Computed values

Bi2SSeTe in R3m was studied in PET-OMAD-S+D3(BJ) (machine-learned potential), where its V/N equals 27.3 Å³/atom.
molybdenum dioxide in P-3m1 was studied in r2SCAN+D3(BJ), where its V/N equals 11.5 Å³/atom. When MoO2 (P21/c) is measured, the volume is 10.96 Å³/atom (diffraction).
Within PET-OMat-S (machine-learned potential), Ta₃WMo₂ in Amm2 (under uniaxial strain of -2.25% in the [010] direction) is found to have a V/N of 16.9 Å³/atom.
Ga3InN4 in Amm2 was studied in DFT (PBEsol), where its V/N equals 12.4 Å³/atom.
TaSbSe₅ in Cmmm (at p = 20 GPa) was studied in DFT-LDA, where its V/N equals 24.2 Å³/atom.
silica in P6₃22 (at p = 2 GPa) was studied in PBEsol+D3(BJ), where its V/N equals 14.2 Å³/atom. Experimentally, SiO2 (P3221) at ambient pressure has a volume of 12.55 Å³/atom (diffraction).
wurtzite GaP in P63mc was studied in DFT (PBE), where its V/N equals 20.9 Å³/atom. In experiments on GaP (F-43m), the volume is 20.24 Å³/atom (diffraction).
Within DFT (PBEsol), HfTi₂N₃ in I4/mmm (-1.2% (100) biaxial strain) is found to have a V/N of 10.0 Å³/atom.
Within DFT (PBEsol), iron monoaluminide in Pm-3m (+2.4% (001) biaxial strain) is found to have a V/N of 11.8 Å³/atom. As measured, unstrained FeAl (Pm-3m) has a volume of 12.32 Å³/atom (diffraction).
Fe₂HgF₆ in P4₂/mnm was studied in PBE+U, where its V/N equals 14.2 Å³/atom.
copper indium oxide in P3m1 (-0.75% (0001) biaxial strain) was studied in DFT-LDA, where its V/N equals 13.2 Å³/atom. Measurements on unstrained CuInO2 (R-3m) find a volume of 13.60 Å³/atom (diffraction).
Within DFT (PBE), 4H-ZnS in P63mc (started as P63mc (form 1)) is found to have a V/N of 20.1 Å³/atom. Measurements on it find a volume of 19.81 Å³/atom (4-layer polytype, diffraction).
Within EAM (force field), hexagonal close-packed aluminum is found to have a V/N of 16.8 Å³/atom. Experimentally, Al (Fm-3m) has a volume of 16.41 Å³/atom (diffraction).
Ag in Fm-3m was studied in DFT (PBEsol), where its V/N equals 16.6 Å³/atom. In experiments on Ag (Fm-3m), the volume is 17.06 Å³/atom (diffraction).
Within DFT (r2SCAN), Ga5P2As3 in R3m is found to have a V/N of 21.7 Å³/atom.
Ni₂InBi in Immm was studied in MACE-MPA-0 (machine-learned potential), where its V/N equals 18.0 Å³/atom.
Within MACE-MPA-0 (machine-learned potential), Ga₂AlBN₄ in P3m1 is found to have a V/N of 10.0 Å³/atom.
Within PET-OMat-S (machine-learned potential), MnFeCo₆ in P4/mmm is found to have a V/N of 11.0 Å³/atom.
Within SevenNet-l3i5 (machine-learned potential), LaLuTi2O6 in I-42m is found to have a V/N of 11.9 Å³/atom.
GeSi₂O₆ in C222 (+1.5% (001) biaxial strain) was studied in rigid-ion Morse (force field), where its V/N equals 15.0 Å³/atom.
Within MACE-MPA-0 (machine-learned potential), BaPbZr2O6 in Pmm2 (-1.6% uniaxial strain along [001]) is found to have a V/N of 15.2 Å³/atom.
cubic barium titanate in Pm-3m (-1.5% (110) biaxial strain) was studied in rigid-ion Morse (force field), where its V/N equals 12.6 Å³/atom. In the lab, unstrained BaTiO3 (Pm-3m) shows a volume of 12.86 Å³/atom (diffraction).
SiC₃ in Imm2 was studied in vdW-DF, where its V/N equals 8.5 Å³/atom.
AlGaO3 in Pnma was studied in DFT (PBE), where its V/N equals 9.6 Å³/atom.
Within PET-OMat-S (machine-learned potential), Ni₃Sn₄ in C2/m (-2% (100) biaxial strain) is found to have a V/N of 17.9 Å³/atom. In the lab, unstrained Ni3Sn4 (C2/m) shows a volume of 17.86 Å³/atom (diffraction).
Sr3Ti2HfO9 in P4/mmm was studied in DFT (PBE), where its V/N equals 13.0 Å³/atom.
CdZnS2 in P-4m2 was studied in Stillinger-Weber (force field), where its V/N equals 22.2 Å³/atom.
Within PBE+D3(BJ), GeSnAs₂ in R3m is found to have a V/N of 29.0 Å³/atom.
lithium indium oxide in Pna2₁ (at p = 4 GPa) was studied in DFT (PBE), where its V/N equals 12.6 Å³/atom.
Within DFT (PBE), Cu5NiSn2 in Pmm2 is found to have a V/N of 14.3 Å³/atom.
Within PET-MAD-S 1.6+D3(BJ) (machine-learned potential), cesium iodide in Fm-3m (+3% (111) biaxial strain) is found to have a V/N of 57.7 Å³/atom. In experiments on unstrained CsI (Pm-3m), the volume is 47.62 Å³/atom (diffraction).
Within PET-OMat-S (machine-learned potential), YCo₂Ge₂ in I4/mmm is found to have a V/N of 15.9 Å³/atom.